Computed values

## ZnO (F-43m)
r2SCAN results
volume: 12 Å³ per atom
experimental value: ZnO (P63mc): volume 11.80 Å³/atom (diffraction)

## VNaO2 (#166)
r2SCAN+U results
volume: 10 Å³ per atom

## Be7CdAg16Si8Te32 (#82)
HSEsol results
volume: 28 Å³ per atom

## CuAu-I-type Ga2SbAs
HSE06+D3 results
volume: 25 Å³ per atom

## Ag3MgBa4 (#25)
r2SCAN results
volume: 39 Å³ per atom

## ZnAlSbTe (R3m)
r2SCAN+rVV10 results
volume: 29 Å³ per atom

## Rh2BaGe4S6 (#61)
HSEsol results
volume: 19 Å³ per atom
experimental value: volume 19.70 Å³/atom (293 K, diffraction)

## Fe2Mn13 (#113)
r2SCAN results
volume: 14 Å³ per atom

## Zn2PdTi3 (#99)
r2SCAN results
volume: 15 Å³ per atom

## ZnCdSe2 (#122)
r2SCAN results
volume: 26 Å³ per atom

## Zn16Hg8Mg8OS31 (#8)
r2SCANh results
volume: 21 Å³ per atom

## Pd3S2 (R32)
r2SCAN results
volume: 17 Å³ per atom

## Pd5La3Si (#74)
r2SCAN+rVV10 results
volume: 21 Å³ per atom

## AgCsO (#139)
HSE06 results
volume: 28 Å³ per atom
experimental value: volume 26.96 Å³/atom (diffraction)

## Y5CuTe4 (I4/m)
r2SCAN+rVV10 results
volume: 28 Å³ per atom

## Rh8Ga7BiF48 (#148)
r2SCAN0 results
volume: 12 Å³ per atom

## Al9Fe2Ba (#191)
r2SCAN results
volume: 18 Å³ per atom

## Cs2TeOF4 (Cmcm)
r2SCAN+rVV10 results
volume: 21 Å³ per atom
experimental value: volume 21.96 Å³/atom (diffraction)

## Bi4HgPd6Sr (#2)
r2SCAN results
volume: 22 Å³ per atom

## SrPtCd (Pnma)
r2SCAN+rVV10 results
volume: 24 Å³ per atom
experimental value: volume 24.41 Å³/atom (298 K, diffraction)

## VTiO3 (#161)
r2SCAN results
volume: 10 Å³ per atom

## YMnAl (Imma)
r2SCAN+rVV10 results
volume: 20 Å³ per atom

## Sc7CoBr12 (#148)
r2SCAN results
volume: 27 Å³ per atom

## GaHgSbTe (#25)
r2SCAN+rVV10 results
volume: 32 Å³ per atom

## Ta11Ca8AsO38 (#3)
r2SCANh results
volume: 13 Å³ per atom

## RhLiNa2H4 (#63)
r2SCAN results
volume: 12 Å³ per atom

## hexagonal InFeO3 (#194)
r2SCAN+U results
volume: 12 Å³ per atom
experimental value: volume 11.67 Å³/atom (296 K, diffraction)

## GaNiU (#189)
r2SCAN results
volume: 17 Å³ per atom
experimental value: volume 17.32 Å³/atom (diffraction)

## Rh2CsP2 (#139)
r2SCAN results
volume: 22 Å³ per atom

## Ni2V4O9 (Cc)
HSE06 results
volume: 10 Å³ per atom

## TaWO5 (C2/c)
r2SCAN+U results
volume: 12 Å³ per atom

## Gd3Fe2Ni7 (R-3m)
r2SCAN results
volume: 15 Å³ per atom